First-principles data

We ran PBE on hcp Ir (space group P6₃/mmc, hexagonal) (-3% biaxial strain in the (0001) plane) and found that its theoretical band gap is 0.00 eV. When unstrained Ir (Fm-3m) is measured, the band gap is 0 eV (a metal, no gap).
When CGePb₆ (space group Pm, monoclinic) is calculated with SCAN (remark: doubtful: it includes the strain energy of another functional's geometry), the ΔEf is 0.41 eV atom⁻¹.
When Ga₃GdOs (space group Pm3̄m, cubic) is calculated with PBE+U, the maximum spin magnetic moment on a single atom is 6.910 μ_B.
We ran GLLB-SC on ordered Mg₀.₅Zn₀.₅Se (space group P3m1, trigonal) (+2.25% uniaxial strain along [0001], other dimensions held) and found that its theoretical band gap is 2.85 eV.
When CoFeNiPt (space group Pmmm, orthorhombic) is calculated with TPSS (remark: doubtful: it includes the strain energy of another functional's geometry), the ΔEf is -0.14 eV atom⁻¹.
When InO₃Sc (space group R3c, rhombohedral) (-3% biaxial strain in the (0001) plane) is calculated with PBE, the relative change in the (0001) interplanar spacing is 3.004 %.
We ran optB88-vdW on C₄HfNbSi₂ (space group P3m1, trigonal) (-1.5% uniaxial strain along [0001]) and found that its density of states N(E) averaged over approximately EF ± 0.4 eV is 0.271 states/eV per atom, its E_strained − E_unstrained is 2.265 meV/atom and its uniaxial stress σ (positive in tension) is -3.666 GPa.
We ran PBE+D3(BJ) on ordered InTe₀.₅Se₀.₅ (space group Cm, monoclinic) and found that its a is 12.10 Å, its unit-cell parameter b is 4.297 Å, its c is 18.33 Å, its D_calc is 6.396 g/cc, its average nearest-neighbor distance is 2.765 Å and its ∠(a, c) of the conventional cell is 108.1 degrees.
We ran Stillinger-Weber (force field) on ZnTe (space group P63mc) (+0.75% uniaxial strain along [11-20]) and found that its E_strained − E_unstrained is 0.277 meV/atom and its uniaxial stress σ (positive in tension) is 0.428 GPa.
We ran HSE06@PBE on BInN₂ (space group R3m, rhombohedral) (at 10 GPa) and found that its theoretical band gap is 1.97 eV.
We ran PBE on cubic SrF2 (space group Fm-3m) and found that its D_calc is 4.158 g/cc, its average nearest-neighbor distance is 2.535 Å, its a is 5.854 Å and its average nearest-neighbor distance at the 8-coordinate Sr site is 2.535 Å. As measured, it has a density of 4.24 g/cm³ (theoretical full density) and a = 5.78 Å.
When TiIrO4 (space group Cmmm) (+5.4% shear strain between [010] and [100]) is calculated with RPBE, the density of states N(E) averaged over approximately EF ± 0.2 eV is 0.401 states/eV per atom.
When TaNbC2 (space group Pmm2) (on the lattice of TaNbN2) is calculated with r²SCAN, the density of states N(E) averaged over approximately EF ± 0.2 eV is 0.703 states/eV per atom.
We ran PBE on F₁₂PdPtRb₄ (space group R3̄m, rhombohedral) (at 3 GPa) and found that its a is 5.950 Å, its c is 29.15 Å, its D_calc is 4.856 g/cc, its average nearest-neighbor distance is 2.178 Å, its smallest first-neighbour distance of fluorine is 1.936 Å and its longest F bond length in the first coordination shell is 1.966 Å.
When BaO₆PbZr₂ (space group Pmm2, orthorhombic) (+2% biaxial strain in the (001) plane) is calculated with HSE06@PBE, the theoretical smallest valence-to-conduction band gap at the same k-point is 4.666 eV.
We ran PET-OMat-S (machine-learned potential) on Mg3Fe3As4 (space group P-43m) (remark: not the ground state) and found that its ΔEf is -0.10 eV atom⁻¹.
We ran LDA on ordered Ga₀.₅Al₀.₅ (space group R3̄m, rhombohedral) (+3% biaxial strain in the (10-10) plane, other dimensions held) and found that its density of states N(E) averaged over approximately EF ± 0.2 eV is 0.407 states/eV per atom and its mean in-plane normal stress in the tension-positive convention is 3.771 GPa.
We ran MACE-MPA-0 (machine-learned potential) on Au3In3Sb2 (space group Pmm2) and found that its volume per atom is 26.3 Å^3/atom.
We ran MS2 on CNb (space group F4̄3m, cubic) and found that its volume per atom is 14.0 Å^3/atom. As measured, CNb (Fm-3m) has a volume of 11.16 Å³/atom (diffraction).
When GeIn₂O₇Si (space group Cm, monoclinic) (-0.8% uniaxial strain along [001]) is calculated with MACE-MPA-0 (machine-learned potential), the E_strained − E_unstrained is 0.324 meV/atom and the uniaxial stress σ (positive in tension) is -0.992 GPa.
When Ga₂InO₆Sc (space group R3, rhombohedral) is calculated with mBJ, the average electron effective mass is 0.39 m0.
We ran PBEsol on WMoO6 (space group Pmm2) (+1.5% uniaxial strain along [001]) and found that its volume per atom is 14.1 Å^3/atom.
When 1T-Se₂Ti (at 2 GPa) is calculated with PBE+D3(BJ), the relative volume change is -3.890 %.
When Ni3Cu3Sn2 (space group Pm) (at 3 GPa) is calculated with PBE, the volume per atom is 13.4 Å^3/atom.